First-principles data

crystal; symmetry; case; method; remark; result; expt.
Sc6Al2CN; I4/mmm; -; DFT-LDA; -; density of states within about 0.4 eV of the Fermi level 0.366 states/eV per atom; -
Sr3ScCrO6; R-3c; O-site Cl, 1 out of 24; HSE06 hybrid DFT; not the ground state; substitution energy 4.4 eV; -
Sr3Al2Si2; Immm; -; r2SCAN meta-GGA; -; volume 28 Å³ per atom; volume 26.64 Å³/atom (diffraction)
Ta5Te2; -; Sb substituting for Ta (next to 13 Ta and 1 Te) in a sheet, 1 in 20; DFT (PBEsol); doubtful; work function 4.1 eV; -
Hg3Zn2Se2Te3(010); Cm; 8.7 Å thick; PBEsol+D3(BJ); doubtful: it includes the strain energy of another functional's geometry; surface energy 0.5 J/m²; -
PtPd2Ag3; P-3m1; -; optB86b-vdW; -; density of states within about 0.4 eV of the Fermi level 0.686 states/eV per atom; -
Y3PdNiCuAl3; P3; neutral Ni-on-Al antisite, 27-atom cell; r2SCAN+rVV10; -; density of states within about 0.4 eV of the Fermi level 0.677 states/eV per atom; -
Ti2IrCo2PtAl2; P-4m2; -; rev-vdW-DF2; -; "density of states within about 0.4 eV of the Fermi level 0.622 states/eV per atom; spin polarisation near the Fermi level 15.68 %; largest spin moment on one atom 1.084 μB"; -